H2 Ni1 O2 Sr2 (Fmmm)
functional: r²SCAN
E_f: -1.6 eV atom⁻¹

O4 Pb1 S1 (Cmcm)
functional: DD-r2SCANH with spin-orbit coupling
DD-r2SCANH minimum direct gap minus fundamental gap: 0.07 eV

Au1 K3 Pt5 (Imma)
functional: r²SCAN
net magnetic moment μ: 0.0 μB/atom

Bi3 Y5 (I4/mmm)
functional: r2SCAN+rVV10
remark: the magnetic order is undecided
maximum magnetic moment on an individual atom: 0.30 μ_B
saturation magnetisation μ_0M_s: 0.05 T
absolute spin polarisation at the Fermi level: 27 %
energy gain of the FM state over the most stable alternative spin configuration: 0.0 meV per magnetic atom

Cr1 K1 Se2 (Fd3̄m)
functional: GGA-PBE
mean atomic volume: 24 Å³/atom

Mn1 P1 (Fm3̄m)
functional: r²SCAN
D_calc: 4.57 g cm⁻³
cohesive energy (E_coh): 3.77 eV atom⁻¹
DOS at EF: 0.336 per eV per atom
measured: Mn1 P1 (Pnma): density = 5.776 g/cm³ (X-ray)

Ba2 Gd5 H12 (I4/mmm)
functional: r²SCAN
D_calc: 5.95 g cm⁻³
energy relative to competing phases: 33 meV atom⁻¹
cohesive energy (E_coh): 3.40 eV atom⁻¹
DOS at EF: 0.28 per eV per atom

HfMo4Si3 (I4/mcm)
functional: GGA-PBE
mean atomic volume: 15 Å³/atom

In1 K1 Mg1 Sb2 (Pnma)
functional: r2SCAN+rVV10
theoretical band gap: 0.4 eV

Mg2ZnN2 (P42/nmc)
functional: HSE
mean atomic volume: 12 Å³/atom

Mg4 Sb2 Sn1 Zn1 (R3m)
functional: vdW-DF-cx
net magnetic moment μ: 0.0 μB/atom

Gd2 In1 Pd2 (P4/mbm)
functional: r²SCAN
maximum magnetic moment on an individual atom: 7.07 μ_B
saturation magnetisation μ_0M_s: 0.00 T
absolute spin polarisation at the Fermi level: 0.0 %
energy gain of the FM state over the most stable alternative spin configuration: -10 meV per magnetic atom

F6 Pb1 Zr1 (Ama2)
functional: GGA-PBE
mean atomic volume: 26 Å³/atom

Au3 Cs1 Sb2 Tl2 (R3̄m), spin polarization neglected
functional: r2SCAN+rVV10
theoretical band gap: 0.6 eV

Cl9 Cs3 Mg1 Mn2 (R3m)
functional: r2SCAN+U+rVV10
theoretical band gap: 4.5 eV

B1 Be1 Ni1 (Pnma)
functional: r²SCAN
mean atomic volume: 8 Å³/atom

orthorhombic MgSiN2 (Pna21)
functional: GGA-PBE
compression modulus: 171 GPa
measured: bulk modulus = 184 GPa (powder)

Ce3SiCl2 (Immm)
functional: r²SCAN
D_calc: 5.58 g cm⁻³
energy relative to competing phases: 18 meV atom⁻¹
cohesive energy (E_coh): 4.72 eV atom⁻¹
DOS at EF: 0.81 per eV per atom

As5 Cd2 Gd4 (P3̄m1)
functional: r²SCAN
E_f: -1.3 eV atom⁻¹

Cr1 F4 Na1 (P2₁/c)
functional: r2SCAN+U
E_f: -3.1 eV atom⁻¹

O6 Pb2 Te1 Ti1 (P4mm)
functional: r2SCANh
theoretical min. direct gap: 3.85 eV
D_calc: 7.48 g cm⁻³
energy relative to competing phases: 72 meV atom⁻¹

Co2 O6 Rb1 (Fd3̄m)
functional: r²SCAN
maximum magnetic moment on an individual atom: 1.00 μ_B
saturation magnetisation μ_0M_s: 0.54 T
absolute spin polarisation at the Fermi level: 100 %
energy gain of the FM state over the most stable alternative spin configuration: 105 meV per magnetic atom

O3 Pb1 Tl4 (P3m1)
functional: r²SCAN
mean atomic volume: 23 Å³/atom

H1 V2 (P4₂/nnm)
functional: r²SCAN
D_calc: 5.86 g cm⁻³
energy relative to competing phases: 34 meV atom⁻¹
cohesive energy (E_coh): 4.05 eV atom⁻¹
DOS at EF: 0.76 per eV per atom